DFT results

orthorhombic IrBaK2O5 (Immm) ((001) in-plane biaxial strain of -0.5%) was studied in MACE-MPA-0 (machine-learned potential), where its total energy per atom referenced to zero strain equals 0.419 meV atom⁻¹ and its half-trace of the in-plane stress tensor (compression negative) equals -0.810 GPa.
tetragonal Cu2BaGeS4 (I-42m) was studied in PBEsol+D3(BJ), where its average volume per atom equals 20 A^3/atom. Experimentally, Cu2BaGeS4 (P31) has a volume of 21.65 Å³/atom (diffraction).
Within LDA, TiZrTaSe6 (P3m1) (+1.5% biaxial strain in the (0001) plane) is found to have an average DOS within approximately ±0.2 eV of the Fermi level of 0.446 states/eV per atom.
Within PET-OMAD-S (machine-learned potential), orthorhombic BaSiO3 ((001) in-plane biaxial strain of +1.2%) is found to have a total energy per atom referenced to zero strain of 1.785 meV atom⁻¹ and a half-trace of the in-plane stress tensor (compression negative) of 1.467 GPa.
Sr2Ge3Se8 (C2/m) was studied in HSE06, where its average volume per atom equals 27 A^3/atom.
monoclinic SnMgAs2O8 (C2/m) was studied in MACE-MPA-0+D3(BJ) (machine-learned potential), where its heat of formation equals -1.8 eV/atom.
stannite InMn2CuSe4 ([110] axis strained by +1%, remaining dimensions unchanged) was studied in LC-ωPBE, where its computed band gap E_g equals 6.4 eV.
Within MS-PBEl, Cs2H2Te (C2/c) (+1% biaxial strain in the (010) plane) is found to have an average volume per atom of 39 A^3/atom.
H4Pb2CuO4Cl2 (P4mm) was studied in PBEsol+DMFT, where its computed band gap E_g equals 3.9 eV.
tetragonal Al2InZr (P4/mmm) was studied in vdW-DF2 (remark: doubtful), where its average Fermi velocity equals 5.933 10⁵ m/s.
Within r2SCAN, tetragonal Sn3AuPd12 (P4/mmm) (remark: doubtful: it includes the strain energy of another functional's geometry) is found to have a heat of formation of -0.4 eV/atom.
Within PBEsol, CuCoSnSe4 (Imma) is found to have an average DOS within approximately ±0.4 eV of the Fermi level of 0.377 states/eV per atom.